Calculated properties

We ran r2SCAN+U on VO2 (vanadium(IV) oxide) (space group Pbca, orthorhombic) and found that its volume is 10.3 Å³/atom. When VO2 (P21/c) is measured, the volume is 9.84 Å³/atom (diffraction). When SrLuAgTe3 (space group Cmcm) is calculated with r2SCAN, the volume is 30.5 Å³/atom. When Li2Ba (space group I41/amd) is calculated with r2SCAN, the volume is 39.5 Å³/atom. We ran PBE on KPt4Sn2 (space group I4/mcm, tetragonal) and found that its volume is 21.2 Å³/atom. We ran r2SCAN+rVV10 on Tl2MgPdF6 (space group I4/mmm) and found that its volume is 15.1 Å³/atom. When SrTiF6 (strontium fluorotitanate) (space group R-3m, rhombohedral) is calculated with HSE06, the volume is 13.2 Å³/atom. When BaAlF5 (barium aluminum pentafluoride) (space group Pnma, orthorhombic) is calculated with r2SCAN, the volume is 14.8 Å³/atom. When BaAlF5 (P212121) is measured, the volume is 13.55 Å³/atom (diffraction). We ran r2SCANh on FeAsO4 (iron(III) arsenate) (space group Cmcm, orthorhombic) and found that its volume is 11.6 Å³/atom. Measurements on FeAsO4 (P21/c) find a volume of 12.36 Å³/atom (diffraction). We ran optB86b-vdW on Hg2PtI6 (space group P-1) and found that its volume is 36.6 Å³/atom. When ThOF2 (space group P63/mmc) is calculated with r2SCAN, the volume is 13.0 Å³/atom. We ran r2SCAN+U on SrMn(PO4)2 (space group P-3, trigonal) and found that its volume is 11.8 Å³/atom. We ran r2SCANh on NaSbSe2 (space group P-1, triclinic) and found that its volume is 26.7 Å³/atom. We ran r2SCAN+rVV10 on AuCrSe2 (space group R3m, rhombohedral) and found that its volume is 20.6 Å³/atom. When LiV3O6 (space group R3) is calculated with r2SCAN, the volume is 9.6 Å³/atom. When Ba2Be2HfO6 (space group Immm, orthorhombic) is calculated with r2SCAN, the volume is 12.4 Å³/atom. When La2GdNi6 (space group I41/amd) is calculated with r2SCAN, the volume is 15.9 Å³/atom. When Rb2BaAu4Te4 (space group Pmm2, orthorhombic) is calculated with r2SCAN, the volume is 37.5 Å³/atom. When RbK2GdV2O8 (space group P-3m1, trigonal) is calculated with r2SCAN, the volume is 16.9 Å³/atom. In experiments on it, the volume is 17.03 Å³/atom (diffraction). When La2CdO2Se2 (space group P4_2/nmc, tetragonal) is calculated with r2SCAN+rVV10, the volume is 21.9 Å³/atom. When NiAlO2 (space group R-3m) is calculated with r2SCAN, the volume is 9.7 Å³/atom. We ran r2SCAN on gamma-dicobalt silicate and found that its volume is 9.6 Å³/atom. In experiments on Co2SiO4 (Pnma), the volume is 10.62 Å³/atom (diffraction). We ran r2SCAN on CeMg (space group P4/mmm, tetragonal) and found that its volume is 30.0 Å³/atom. Measurements on CeMg (Pm-3m) find a volume of 29.61 Å³/atom (diffraction). When Pd2In (space group Pnma, orthorhombic) is calculated with r2SCAN, the volume is 16.5 Å³/atom. When Ra2BiO3I (space group P4/nmm, tetragonal) is calculated with r2SCAN+rVV10, the volume is 24.7 Å³/atom. When Li2CdGeSe4 (space group I-42m, tetragonal) is calculated with HSEsol, the volume is 23.8 Å³/atom. We ran r2SCAN+rVV10 on Lu2CuSe3Br (space group P3m1, trigonal) and found that its volume is 24.7 Å³/atom. We ran r2SCAN on Pt8In2P (space group P4/mmm) and found that its volume is 15.9 Å³/atom. We ran r2SCAN+rVV10 on Te2Br (ditellurium bromide) (space group C2/m, monoclinic) and found that its volume is 34.4 Å³/atom. Measurements on Te2Br (Pnma) find a volume of 31.98 Å³/atom (diffraction). We ran r2SCAN+rVV10 on Ca2SeCl2 (space group P-3m1, trigonal) and found that its volume is 26.6 Å³/atom. We ran r2SCAN+rVV10 on TlF (space group P-43m) and found that its volume is 20.8 Å³/atom. In experiments on TlF (Pma2), the volume is 21.63 Å³/atom (diffraction). When RbLiMnO2 (space group C2/m, monoclinic) is calculated with r2SCAN, the volume is 14.0 Å³/atom. When Li2RuTe2 (space group P-3m1, trigonal) is calculated with r2SCAN+rVV10, the volume is 20.0 Å³/atom.